Computed values

## InAg3O2 (space group R-3m, no. 166)
PBE results
a: 6.490 Å
c lattice constant: 9.897 Å
calculated density: 6.491 g/cc
average nearest-neighbor distance ⟨dNN⟩: 2.139 Å
mean interatomic distance between indium and its 2 nearest neighbouring atoms: 2.364 Å

## rhombohedral BaTiO3, vanadium-on-Ti substitution, site fraction 1/7
PBE results
a: 5.733 Å
c lattice constant: 7.070 Å
mean distance between the dopant and its 3 nearest neighbours: 1.844 Å
relative variation of the volume per atom: -0.907 %

## CsCl-type KI
PBE results
a: 4.345 Å
calculated density: 3.360 g/cc
average nearest-neighbor distance ⟨dNN⟩: 3.763 Å
shortest interatomic distance d_min: 3.763 Å
experiment: KI (cubic, Fm-3m): density = 3.13 g/cm³ (specific gravity)

## cubic AlN (space group F-43m, no. 216), C-on-N substitution, site fraction 1/27
r2SCAN results
a: 4.380 Å
mean distance between the dopant and its 4 nearest neighbours: 1.947 Å
relative variation of the volume per atom: 0.715 %

## Ge3Si3N8 (space group Cc), In substituting for Ge (site 2 of 3), 1 in 6
PBE results
a: 8.192 Å
lattice parameter b: 14.21 Å
c lattice constant: 5.843 Å
mean distance between the dopant and its 4 nearest neighbours: 2.063 Å
relative variation of the volume per atom: 2.987 %

## ZnO, (10-10)-oriented slab, around 14 Å in thickness
PBE results
a: 3.280 Å
lattice parameter b: 5.294 Å
average nearest-neighbor distance ⟨dNN⟩: 1.952 Å
vertical distance between the top and bottom atoms: 12.28 Å

## β-Si3N4, B-on-Si substitution, site fraction 1/12
PBEsol results
a: 7.590 Å
c lattice constant: 2.891 Å
mean distance between the dopant and its 4 nearest neighbours: 1.605 Å
relative variation of the volume per atom: -2.574 %

## α-Ga4GeO8
r2SCAN results
a: 12.25 Å
lattice parameter b: 3.011 Å
c lattice constant: 9.419 Å
β angle of the conventional unit cell: 125.1 °
experiment: a = 12.169, b = 3.005, c = 9.414 Å (diffraction, on the paper's own axes)

## GaAl2N3 (space group R3, no. 146), Fe-on-Ga substitution (site 1 of 2), site fraction 1/8
PBE results
a: 5.469 Å
c lattice constant: 15.31 Å
mean distance between the dopant and its 4 nearest neighbours: 1.973 Å
relative variation of the volume per atom: 0.058 %

## ordered In0.6Al0.4P0.6As0.4 (space group Cm, no. 8)
PBE results
a: 7.178 Å
lattice parameter b: 4.144 Å
c lattice constant: 17.14 Å

## Sb3GaSe4Te2 (space group Cm, no. 8)
r2SCAN+D3(BJ) results
a: 19.47 Å
lattice parameter b: 4.031 Å
c lattice constant: 7.165 Å
calculated density: 5.976 g/cc
average nearest-neighbor distance ⟨dNN⟩: 2.729 Å
β angle of the conventional unit cell: 96.22 °

## MnAl2Te4 (space group I-42m, no. 121), Pb-on-Al substitution, site fraction 1/8
PBE results
a: 6.053 Å
c lattice constant: 12.59 Å
mean distance between the dopant and its 4 nearest neighbours: 3.005 Å
relative variation of the volume per atom: 2.439 %

## SnO2 (space group I4/m, no. 87)
PBEsol results
a: 10.66 Å
c lattice constant: 3.191 Å
calculated density: 5.521 g/cc
average nearest-neighbor distance ⟨dNN⟩: 2.058 Å
shortest interatomic distance d_min: 2.048 Å
experiment: SnO2 (tetragonal, P42/mnm): density = 6.9 g/cm³

## MnCoNi6 (space group P4/mmm)
PBEsol results
a: 3.487 Å
c lattice constant: 7.002 Å

## V5B2Si (space group Fmmm, no. 69), Nb-on-vanadium substitution (3-fold site), site fraction 1/20
r2SCAN results
a: 8.184 Å
lattice parameter b: 8.164 Å
c lattice constant: 10.77 Å
mean distance between the dopant and its 3 nearest neighbours: 2.327 Å
relative variation of the volume per atom: 1.559 %

## ordered Hf0.4Ti0.6N (space group C2/m, no. 12), Zr-on-Hf substitution, 25% Zr doping
PBEsol results
a: 10.19 Å
lattice parameter b: 3.077 Å
c lattice constant: 7.509 Å
mean distance between the dopant and its 6 nearest neighbours: 2.220 Å
relative variation of the volume per atom: 0.437 %